DFT results

Pt4ScY3 [#123]
functional: HSE
average volume per atom: 20.3 Å³ per atom

InTl3K2Br6 [#5], (001)-plane biaxial strain: +1%
functional: r²SCAN
strain energy per atom: 0.356 meV per atom
average in-plane normal stress (+ tensile, − compressive): 0.154 GPa

AgLaMgY [#216]
functional: HSE
remark: doubtful: it includes the strain energy of another functional's geometry
ΔH_f: -0.17 eV/atom

Mg3SOSe [#9]
functional: GGA-PBEsol
highest phonon frequency at q = 0 for the cell used in the calculation: 514.4 cm⁻¹
alloy formation enthalpy from the Cc parent compounds Mg3S2Se and Mg3O2Se: 42.23 meV per atom

Pb4PtPd3 [#6]
functional: r²SCAN
ΔH_f: -0.29 eV/atom

FeNi2Ag [R-3m]
functional: r2SCAN-L
remark: doubtful: it includes the strain energy of another functional's geometry
ΔH_f: 0.16 eV/atom

GaFeMn2 [#123]
functional: AM05
total magnetic moment per atom: 1.41 μ_B/atom
experimental value: GaFeMn2 (tetragonal Heusler (D0_22-type), I4/mmm): saturation moment per atom 0.1775 μB (5 K, magnetometry)

ordered GaAs0.5Sb0.5 [#156], same cell size and shape as Al2AsSb
functional: HSE
calculated E_g: 0.00 eV
experimental value: unstrained GaAs0.5Sb0.5 (alloy, F-43m): band gap 0.81 eV